BaCa2OSb2Sr in I4mm
functional: r2SCAN meta-GGA
heat of formation: -1.9 eV/atom

Sr2AuSb in Amm2
functional: DFT (PBEsol)
volume per atom: 31 Å³ per atom

Al2GaN3 in Cmc21
functional: DFT-LDA
theoretical lowest direct bandgap: 3.552 eV
expt.: Al2GaN3 (alloy, P63mc): band gap = 4.87 eV (film, optical transmittance and reflectance)

diantimony trioxide in P21/c, -2.4% equibiaxial strain in (010)
functional: DD-RSH-CAM
theoretical energy gap: 3.8 eV
expt.: unstrained Sb2O3 (phase not stated): band gap = 4.2 eV

Cs2F6Pb in P-3m1, under 6 GPa pressure
functional: PBE0
theoretical energy gap: 6.7 eV

AlAs3Ga2 in I-4m2, under 0.5 GPa pressure
functional: DFT (PBEsol)
volume per atom: 23 Å³ per atom

WTiMo2S8 in P-6m2
functional: r2SCAN+D3(BJ)
heat of formation: -1.1 eV/atom

Ga5AlP2As4 in R3
functional: GFN1-xTB (tight binding)
incompressibility: 56 GPa

S6Sn2V in R-3
functional: rVV10
incompressibility: 41 GPa

NbRu6Si4W in I4/mmm
functional: MS0
heat of formation: -0.5 eV/atom

MoAs2 in P63/mmc, on the lattice of CrAs2
functional: rSCAN
electronic DOS in a window of about ±0.2 eV centered on the Fermi energy: 0.127 states/eV per atom

B2HfO6Pb in R-3
functional: HSE06 hybrid DFT
volume per atom: 12 Å³ per atom

Ca2S3Y in P-3m1, uniaxial strain ε = +3% along [0001]
functional: r2SCAN meta-GGA
remark: without LO-TO splitting
top zone-centre optical mode: 302 cm^-1

BaBiO6Pd in P312, at the lattice parameters of BaPdSbO6
functional: HSE06 hybrid DFT
theoretical energy gap: 0.0 eV

CrB-type vanadium monoboride
functional: WC
volume per atom: 9 Å³ per atom
expt.: volume = 9.16 Å³/atom (295 K, diffraction)

SrLaAuSTe2 in Cmcm
functional: PBEsol+D3
hole eff. mass (directional harmonic avg.): 0.289 m₀